Calculated properties

| compound | symmetry | system | method | remark | average volume per atom [Å³/atom] | experiment |
|---|---|---|---|---|---|---|
| La6N4TeS | C2/m | - | HSE | - | 21.6 | - |
| Ti2V2CN3 | Imm2 | - | PET-OMat-S (machine-learned potential) | - | 9.3 | - |
| 2H-SnS2 | P-3m1 | - | HSE06+D3 | - | 23.4 | - |
| Cu2HgSnTe4 | I-42m | - | GGA-PBEsol | - | 29.5 | - |
| Zr3Ti3Si2P | P-62m | - | r²SCAN | - | 17.2 | - |
| SnGe5C2 | Cmm2 | at 4 GPa | HSE | - | 17.4 | - |
| Bi2Te2O7 | C2/m | +2% [100] uniaxial strain | GGA-PBEsol | - | 16.3 | - |
| BeZnSi2As4 | I-4 | - | optB88-vdW | - | 20.8 | - |
| beryllium telluride | P4_2/mnm | -2% [110] uniaxial strain | r²SCAN+D4 | - | 23.3 | - |
| NaAgO2 | C2/c | - | SevenNet-l3i5+D3(BJ) (machine-learned potential) | - | 15.1 | - |
| Nb5Si | Cmmm | - | BEEF-vdW | - | 17.3 | - |
| cubic YOH | F-43m | - | GGA-PBEsol | - | 12.0 | - |
| V4ZnC2S | P-6m2 | - | r²SCAN+SOC | - | 11.5 | - |
| Ga2SeS | Pmn21 | - | r²SCAN | doubtful: two programs disagree under PBEsol | 24.6 | - |
| Ca2PdPtN2 | Pmmm | - | GGA-PBEsol | - | 16.4 | - |
| ZrAuIn | Cmcm | - | r²SCAN | - | 20.4 | - |
| rubidium lead bromide | Pnma | - | GGA-PBEsol | - | 34.7 | - |
| Ti3WRu4 | Pmmm | - | r²SCAN+SOC | - | 14.5 | - |
| YPtSb | F-43m | -0.75% uniaxial strain along [111] | r²SCAN | - | 23.7 | unstrained YPtSb (F-43m): volume 23.05 Å³/atom (diffraction) |
| K2ZnO2 | I4/mmm | - | PBEsol+D3(BJ) | - | 18.3 | - |
| FeAuF6 | R-3 | -0.8% (10-10) biaxial strain | GGA-PBEsol | - | 14.5 | - |
| CuSnSb2 | Cmmm | - | HISS | - | 24.0 | - |
| NbTaSi2C4 | P3m1 | - | r²SCAN | - | 12.3 | - |
| ScGaAl2N4 | Cmmm | at 4 GPa | GGA-PBEsol | - | 9.2 | - |